Formula  Space group  Case  Method  Remark  Result  observed
Ni2Cu3  R-3m  +2% uniaxial strain along [0001]  EAM (force field)  -  volume 11.7 Å³/atom  -
Pd-Ni compound PdNi  P$\bar{6}$m2  -  PET-OMat-S (machine-learned potential)  -  shear modulus (Hill average) 55.04 GPa; Young's modulus (Hill average) 149.7 GPa; elastic constant C11 258.7 GPa; elastic constant C12 142.6 GPa; elastic constant C13 130.2 GPa; elastic constant C33 286.3 GPa  -
FeCoB$_{2}$ (iron cobalt boride)  I$\bar{4}$m2  -  WC  -  density of states within about 0.2 eV of the Fermi level 0.533 states/eV per atom; spin polarisation near the Fermi level -46.32 %; largest spin moment on one atom 1.598 μB  -
SnSi$_{4}$C$_{5}$  P3m1  -0.8% biaxial strain parallel to (0001)  GW (G₀W₀@PBE)  -  theoretical smallest direct gap 3.005 eV  -
GaSb  P4/mmm  -  rev-vdW-DF2  doubtful: it includes the strain energy of another functional's geometry  energy of formation 0.12 eV/atom  GaSb (F-43m): formation enthalpy = -41.9 kJ/mol, or -0.217 eV per atom
Ti$_{2}$CuZnSi$_{4}$ (titanium copper zinc silicide)  P$\bar{4}$m2  +1.2% biaxial strain parallel to (110)  DFT-PBEsol  -  volume 13.8 Å³/atom  -
h-BN  -  (0001) biaxial strain, ε$_{∥}$ = +3%, ε$_{⊥}$ = 0  rev-vdW-DF2  -  theoretical smallest direct gap 3.302 eV  BN (hexagonal (layered), P63/mmc): smallest direct gap = 6.42 eV (film, 300 K, photocurrent excitation spectroscopy)
Fe-Pt-Ni compound Fe$_{5}$Pt$_{2}$Ni$_{3}$  P4/mmm  -1% biaxial strain parallel to (001)  DFT-PBEsol  -  strain normal to the (001) plane 1.092 %  -
ZrTi$_{3}$O$_{8}$ (zirconium titanium oxide)  P$\bar{4}$m2  -1.2% biaxial strain parallel to (110)  rigid-ion Morse (force field)  -  energy relative to the unstrained cell 3.091 meV/atom; mean in-plane stress, positive in tension -3.401 GPa  -
CsSrBr$_{3}$ (cesium strontium bromide)  Pnma  uniaxial [010] strain of -2.25%  DFT-PBEsol  -  energy relative to the unstrained cell 1.735 meV/atom; uniaxial stress, positive in tension -0.579 GPa  -
dhcp Pd  -  initial structure: P63/mmc  SCAN  -  density of states within about 0.2 eV of the Fermi level 2.048 states/eV per atom; mean Fermi velocity 2.445 10⁵ m/s; energy relative to the fcc structure 14.87 meV/atom  -
K$_{2}$SnBr$_{6}$ (potassium tin bromide)  P4/mnc  -  DFT-r2SCAN  -  hole mass (harmonic mean over directions) 1.257 m_e  -
coesite (SiO$_{2}$)  C2/c  +1.5% biaxial strain parallel to (001)  PET-OMat-S (machine-learned potential)  -  energy relative to the unstrained cell 3.438 meV/atom; mean in-plane stress, positive in tension 3.094 GPa  -
Cu$_{2}$V$_{4}$O$_{11}$ (copper vanadium oxide)  C2/m  -  DFT-r2SCAN  -  largest spin moment on one atom 0.000 μB  -
Ga$_{3}$AlS$_{6}$ (gallium aluminum sulfide)  Cm  -  DFT-PBE  -  density 3.623 g/cm³; mean distance to the nearest neighbour 2.326 Å; lattice constant a 15.60 Å; lattice constant b 3.657 Å; lattice constant c 7.063 Å; β of the conventional cell 102.9 °  -
ScPb$_{2}$NbO$_{6}$ (scandium lead niobium oxide)  Amm2  -1% biaxial strain parallel to (001)  DFT-r2SCAN  -  lattice constant a 7.982 Å; lattice constant b 5.783 Å; lattice constant c 5.993 Å; density 7.782 g/cm³; mean distance to the nearest neighbour 2.031 Å; shortest distance from O to its first shell of neighbours 1.857 Å  -
K$_{4}$ZnP$_{2}$ (potassium zinc phosphide)  C222$_{1}$  (001) biaxial strain, ε$_{∥}$ = +4.5%, ε$_{⊥}$ = 0  TPSS  doubtful  hole mass (harmonic mean over directions) 1.478 m_e  -
Hf$_{2}$ZrTiO$_{8}$ (hafnium zirconium titanium oxide)  Pmm2  at p = 10 GPa  DFT-PBE  doubtful: the differences between the cells may be largely numerical noise or rounding  hole mass (harmonic mean over directions) 1.171 m_e  -
hexagonal MnNiGe  -  -  DFT-r2SCAN  -  net moment 1.22 μB/atom  -
Ba2PbO4  Pbam  -  RPBE  -  mean electron mass 0.46 m_e  -
Al$_{2}$B$_{3}$N$_{5}$  R3m  uniaxial [0001] strain of +3%  DFT-PBE  -  theoretical smallest direct gap 3.405 eV  -
antifluorite Li$_{2}$Te  Fm$\bar{3}$m  -  DFT-PBEsol  -  theoretical band gap 3.12 eV  -
CuBiSCl$_{2}$  Cmcm  -  GW (G₀W₀@PBE)  -  theoretical smallest direct gap 1.208 eV  band gap = 1.44 eV (polycrystal, optical transmission)
lautite (CuAsS)  -  +2% biaxial strain parallel to (001)  DFT-r2SCAN  -  density of states within about 0.4 eV of the Fermi level 0.089 states/eV per atom; energy relative to the unstrained cell 4.444 meV/atom; mean in-plane stress, positive in tension 1.873 GPa  -